{"compound": "HfWGa4", "space_group": "F-43m, #216", "method": "DFT (LDA)", "mean atomic volume [Å³/atom]": 15}
{"compound": "Ac2NOBr", "space_group": "P3m1", "method": "HSE12", "calculated VBM–CBM gap [eV]": 2.9}
{"compound": "V6WSn", "space_group": "Pm-3, #200", "system": "in the V6WGe lattice", "method": "DFT-HSE06", "calculated VBM–CBM gap [eV]": 0.0}
{"compound": "CuGaSTe", "space_group": "I212121", "method": "DFT-r2SCAN", "average electron effective mass [m_0]": 0.12}
{"compound": "Mg2NiCu3", "space_group": "R-3m", "system": "on the lattice of Mg2IrCu3", "method": "DFT-PBEsol", "remark": "doubtful: two programs disagree under PBEsol", "ρλ product along [001] [10⁻¹⁶ Ω m²]": 26.32}
{"compound": "BaSr2Mg", "space_group": "P4mm, #99", "method": "PET-OMAD-S (machine-learned potential)", "lowest zone-centre optic mode frequency (negative when imaginary) [cm⁻¹]": 54.19}
{"compound": "LiBeP", "space_group": "P4/nmm, #129", "system": "under uniaxial strain of -0.75% in the [001] direction", "method": "DFT-PBEsol", "remark": "doubtful", "κ_L,c(300 K) [W m-1 K-1]": 6.075}
{"compound": "CuAu2In4", "space_group": "R-3m, #166", "method": "TM", "mean atomic volume [Å³/atom]": 21}
{"compound": "Mg6TiO8", "space_group": "Fm-3m, #225", "system": "under uniaxial strain of -0.75% in the [001] direction", "method": "MS1", "calculated VBM–CBM gap [eV]": 4.2}
{"compound": "Mg2Y3In", "space_group": "P-3m1, #164", "method": "WC", "mean atomic volume [Å³/atom]": 26}
{"compound": "HfTiSnO6", "space_group": "P312, #149", "system": "under 4.5 GPa pressure", "method": "LDA+U", "calculated VBM–CBM gap [eV]": 2.3}
{"compound": "Ba3CaBiTe2Br", "space_group": "Immm", "method": "DFT-PBEsol", "m_h* (harmonic average over directions) [m_0]": 0.282, "G_Hill [GPa]": 16.64, "VRH Young's modulus [GPa]": 42.20, "maximum zone-centre phonon frequency ω_max of the modelled cell [cm⁻¹]": 148.8, "isotropic Poisson ratio (VRH)": 0.268, "polycrystalline longitudinal elastic wave velocity v_l [km s⁻¹]": 3.152}
{"compound": "WRuIrRh", "space_group": "Pmmm", "method": "r2SCAN+rVV10", "enthalpy of formation [eV atom⁻¹]": -0.2}
{"compound": "Mg4SnGeO8", "space_group": "F-43m", "method": "DFT-PBEsol", "compression modulus [GPa]": 155}
{"compound": "SrAgO2", "space_group": "P4/mmm, #123", "method": "DFT-PBEsol", "lowest zone-centre optic mode frequency (negative when imaginary) [cm⁻¹]": 93.06, "basal-plane ρ_e-ph at 300 K [μΩ·cm]": 8.252, "phonon contribution to the c-axis resistivity at 300 K [μΩ·cm]": 341.0, "λ_e-ph": 0.208, "mean free path l_e of conduction electrons at 300 K [nm]": 17.96}
{"compound": "YAl2CNO", "space_group": "R-3m", "method": "MACE-MPA-0 (machine-learned potential)", "lowest zone-centre optic mode frequency (negative when imaginary) [cm⁻¹]": 88.59}
{"compound": "Ba2SrMg", "space_group": "P4/mmm, #123", "method": "DFT-PBEsol", "enthalpy of formation [eV atom⁻¹]": 0.0}
{"compound": "HfTi2Te3H6", "space_group": "Cm, #8", "method": "PBEsol+DMFT", "maximum PM-phase persistent d-shell moment [Bohr magnetons]": 0.061, "maximum short-time (τ = 0) d-shell moment [Bohr magnetons]": 1.586}
{"compound": "CsRbLiInH6", "space_group": "P3m1, #156", "system": "-0.8% (0001) biaxial strain", "method": "WC", "calculated VBM–CBM gap [eV]": 1.5}
{"compound": "L12 Ni3Fe", "system": "+1.2% (001) biaxial strain", "method": "EAM (force field)", "mean atomic volume [Å³/atom]": 11, "measured": "unstrained Ni3Fe (Pm-3m): volume 11.14 Å³/atom (diffraction)"}
{"compound": "AuNi2In", "space_group": "F222, #22", "method": "DFT-r2SCAN", "mean atomic volume [Å³/atom]": 14}
{"compound": "CaRhO6Br", "space_group": "P312, #149", "system": "in the CaRhO6I lattice", "method": "DFT-r2SCAN", "average nearest-neighbour interatomic distance [Å]": 1.968, "mean distance d_avg of the 6 nearest atoms from the Br site [Å]": 1.903}
{"compound": "BaPbSn2F8", "space_group": "Imm2, #44", "method": "DFT-PBEsol", "static dielectric constant κ": 19}
{"compound": "MnCu2Ga", "space_group": "Fm-3m, #225", "method": "WC", "electronic DOS in a window of about ±0.2 eV centered on the Fermi energy [states/eV per atom]": 0.335, "average v_F [10⁵ m/s]": 7.469, "DOS spin polarization near E_F [%]": 0.30, "maximum local spin moment [Bohr magnetons]": 3.430}
{"compound": "NaLiSe", "space_group": "P4/nmm, #129", "method": "DFT-PBEsol", "D_calc [g/cc]": 3.057, "average nearest-neighbour interatomic distance [Å]": 2.687, "unit cell dimension a [Å]": 4.172, "c [Å]": 6.796, "mean distance d_avg of the 9 nearest atoms from the Na site [Å]": 3.097}
{"compound": "ZrNi3Si2", "space_group": "P6/mmm", "method": "DFT-PBEsol", "electronic DOS in a window of about ±0.2 eV centered on the Fermi energy [states/eV per atom]": 1.008, "DOS spin polarization near E_F [%]": -8.57, "G_Hill [GPa]": 98.26, "VRH Young's modulus [GPa]": 252.6, "C11 [GPa]": 302.5, "C12 [GPa]": 124.0}
{"compound": "W8NbMo", "space_group": "P-1, #2", "method": "DFT-r2SCAN", "mean atomic volume [Å³/atom]": 16}
{"compound": "manganese gallium nitride (Mn3GaN)", "space_group": "P4/mmm, #123", "method": "DFT-r2SCAN", "remark": "not the ground state", "electronic DOS in a window of about ±0.4 eV centered on the Fermi energy [states/eV per atom]": 0.509, "maximum zone-centre phonon frequency ω_max of the modelled cell [cm⁻¹]": 570.1, "maximum local spin moment [Bohr magnetons]": 3.298, "measured": "Mn3GaN (cubic, Pm-3m): ordered moment 2.34 μB (for Mn, 4.2 K)"}
{"compound": "ReRh2", "space_group": "Cmcm", "system": "+1% biaxial strain in the (010) plane", "method": "DFT-HSE06", "mean atomic volume [Å³/atom]": 14}
{"compound": "TaIrRhAl", "space_group": "R3m, #160", "method": "AM05", "electronic DOS in a window of about ±0.4 eV centered on the Fermi energy [states/eV per atom]": 0.891}
{"compound": "Sr2CaWO6", "space_group": "C2/m, #12", "method": "DFT-PBEsol", "mean atomic volume [Å³/atom]": 14, "measured": "Sr2CaWO6 (P21/c): volume 13.84 Å³/atom (293 K, diffraction)"}
{"compound": "zinc metastannate (ZnSnO3)", "space_group": "Pnma, #62", "method": "DFT-PBEsol", "mean atomic volume [Å³/atom]": 11}